At the optB88-vdW level, NiPtSi (P6_3/mmc) (remark: doubtful: it relaxed to a cell whose proportions differ from the given one's by over 8%) shows a formation energy of -0.38 eV per atom.
At the DFT (r2SCAN) level, RuB2 (Pmmn) (+2% uniaxial strain along [001]) (remark: without LO-TO splitting) shows a highest zone-center phonon frequency of 845 cm⁻¹.
At the PBE+D3(BJ) level, Cl2MoN2Ta (P-6m2) shows a density of states within about 0.2 eV of the Fermi level of 0.514 states/eV per atom.
According to DFT (PBEsol), a two-dimensional (2D) nanosheet of BiSb3Se6 has a mean distance to the nearest neighbour of 2.800 Å, a height between the outermost atoms of 6.900 Å, a lattice constant a of 4.017 Å, a lattice constant b of 6.972 Å and a mean distance from the Se site to its first shell of neighbours of 2.892 Å.
At the DFT (PBE) level, CuInSe (Cmme) (remark: without LO-TO splitting) shows a highest zone-center phonon frequency of 312 cm⁻¹.
According to PBE+D3(BJ), Sn2VSe3Te3 (P3m1) has a density of states within about 0.2 eV of the Fermi level of 0.625 states/eV per atom, a spin polarisation near the Fermi level of 41.52 % and a largest spin moment on one atom of 1.471 μB.
According to MACE-MPA-0 (machine-learned potential), PdPtSi4Ti2 (Pm) (remark: doubtful: it relaxed to a cell whose proportions differ from the given one's by over 8%) has a formation energy of -0.50 eV per atom.
According to DFT-LDA, CuAu-ordered silver indium selenide ((110) plane strained biaxially by +1.5%) has an energy relative to the unstrained cell of 1.404 meV/atom and a mean in-plane stress, positive in tension of 0.601 GPa.
According to DFT (PBE), anti-Ruddlesden–Popper Ca4As2O (I4/mmm) has a lattice constant a of 4.566 Å, a lattice constant c of 15.49 Å, a density of 3.353 g/cm³ and a mean distance to the nearest neighbour of 2.585 Å. Experiment gives it a = 4.537 Å.
At the DFT (PBE) level, a sheet of CdBr2 (on the lattice of CdCl2) shows a calculated band gap of 3.25 eV.
At the DFT (r2SCAN) level, AlBiO6Sc2 (R3) shows a mean electron effective mass of 0.78 electron masses.
According to DFT (r2SCAN), Na2TaNbO6 (P4/mmm) (remark: doubtful) has a mean electron effective mass of 0.42 electron masses.
According to DFT (PBE), Li2NbO6V (R3) has a hole mass (harmonic mean over directions) of 2.747 m_e.
According to PET-MAD-S 1.6 (machine-learned potential), Li4OS3Zr (Cmc2_1) (-1.6% strain applied along the [100] axis) has an energy relative to the unstrained cell of 0.775 meV/atom and a uniaxial stress, positive in tension of -0.875 GPa.
According to MACE-MPA-0 (machine-learned potential), CoIrNi2Si4 (Pm) ((001) plane strained biaxially by +1.5%) has an energy relative to the unstrained cell of 4.635 meV/atom and a mean in-plane stress, positive in tension of 3.820 GPa.
At the PET-OMat-S (machine-learned potential) level, Cs2PbSnI6 (P4/mmm) shows a volume of 51.1 Å³ per atom.
According to DFT (r2SCAN), SrTiO3 (P63/mmc) has a formation energy of -3.41 eV per atom. Experimentally, SrTiO3 (Pm-3m) has a formation enthalpy of -1672.4 kJ/mol (298 K).
According to DFT (PBE), AlAsAuBr (R3m) has a density of 5.852 g/cm³, a mean distance to the nearest neighbour of 2.426 Å, a lattice constant a of 4.117 Å, a lattice constant c of 21.97 Å and a mean distance from the Br site to its first shell of neighbours of 2.445 Å.
At the mBJ level, InNi2O6Sb (R3) shows a net magnetic moment of 0.00 μB per atom.
According to DFT (PBE), AuKO6Se (P312) (at 12 GPa) has a lowest optical phonon at the zone centre (negative if imaginary) of 175.9 cm⁻¹, a mean electronic relative permittivity of 5.295 and a long-wavelength refractive index (mean over directions) of 2.301.
At the PET-OMat-S+D3(BJ) (machine-learned potential) level, AgAlSTe (Pmm2) shows a formation energy of -0.32 eV per atom.
At the DFT (PBEsol) level, lithium bismuthate (R-3) shows a hole mass (harmonic mean over directions) of 2.900 m_e.
According to PBE+D3(BJ), In3GaTeSe3 (Pm) (-1.5% biaxial strain in the (001) plane) has a mean electron effective mass of 0.08 electron masses.
At the DFT (PBEsol) level, N4Si2Zr (R3m) shows a volume of 10.4 Å³ per atom.